molybdenum rhenium telluride (MoReTe4) (#160) by r2SCAN+rVV10 => density of states N(E) averaged over approximately EF ± 0.2 eV 0.674 states/eV per atom
fcc Lu by PBEsol => density of states N(E) averaged over approximately EF ± 0.2 eV 1.371 states/eV per atom, average vF 3.699 10⁵ m/s, Voigt–Reuss–Hill shear modulus 28.85 GPa, Young's modulus (Voigt–Reuss–Hill average) 71.90 GPa, elastic stiffness c11 74.82 GPa, elastic stiffness c12 33.44 GPa; vs experiment: Lu (P63/mmc): Young's modulus 69.4 GPa (polycrystal, 300 K); Lu (hcp, P63/mmc): shear modulus 27.1 GPa (300 K)
beta-InSe (#194) by PBEsol => computed VBM–CBM gap 0.27 eV; vs experiment: band gap 1.34 eV (as the energy of the lowest free exciton, at 17 K, by optical absorption, on a single crystal)
Ba2Zr2N3F3 (#115) by PET-MAD-S 1.6+D3(BJ) (machine-learned potential) => enthalpy of formation -2.62 eV atom⁻¹
rock-salt LaP by MS2 (remark: doubtful) => density of states N(E) averaged over approximately EF ± 0.2 eV 0.046 states/eV per atom
L10 NiFe (P4/mmm), -0.5% biaxial strain in the (001) plane by PBE => softest optical mode frequency at q = 0 (negative if unstable) 200.8 cm-1
Cs4NiAs2Cl12 (#166) by SevenNet-0 (machine-learned potential) => enthalpy of formation -1.35 eV atom⁻¹
BaSrSnZrO6 (#47) by PBE (remark: doubtful: it includes the strain energy of another functional's geometry) => enthalpy of formation -2.66 eV atom⁻¹
1T-HfS2 by HSE06@PBE => computed VBM–CBM gap 1.71 eV; vs experiment: band gap 2.0 eV (1T layered)
Al4As3N (#215), on the lattice of Ga4As3N by PBEsol (remark: doubtful) => density of states N(E) averaged over approximately EF ± 0.2 eV 0.045 states/eV per atom
sodium silver bromide (NaAg4Br5) (#12) by PBE => mh* (harmonic average over directions) 0.756 mₑ
hexagonal diamond Si (P63/mmc) by PET-MAD-S 1.6 (machine-learned potential) => Voigt–Reuss–Hill shear modulus 55.53 GPa, Young's modulus (Voigt–Reuss–Hill average) 137.4 GPa, elastic stiffness c11 166.7 GPa, elastic stiffness c12 53.71 GPa, elastic stiffness c13 36.86 GPa, elastic stiffness c33 197.3 GPa; vs experiment: Si (Fd-3m): Young's modulus 160 GPa (300 K, nominal value); Si (diamond, Fd-3m): shear modulus 67 GPa (298 K, in the (111) plane)
Ti2HfCN2 (P3m1), -3% biaxial strain in the (11-20) plane by PBEsol => mean atomic volume 9.8 A^3/atom
tungsten molybdenum carbide (WMo6C7) (#187), -1.6% biaxial strain in the (11-20) plane by r2SCAN => mean atomic volume 10.2 A^3/atom
barium calcium nickel oxide (Ba2CaNi3O6) (#69) by PBE+U => enthalpy of formation -2.01 eV atom⁻¹
HfSF2 (#123) by PBEsol => Voigt–Reuss–Hill shear modulus 47.23 GPa, Young's modulus (Voigt–Reuss–Hill average) 122.5 GPa, elastic stiffness c11 249.3 GPa, elastic stiffness c12 10.86 GPa, elastic stiffness c13 13.94 GPa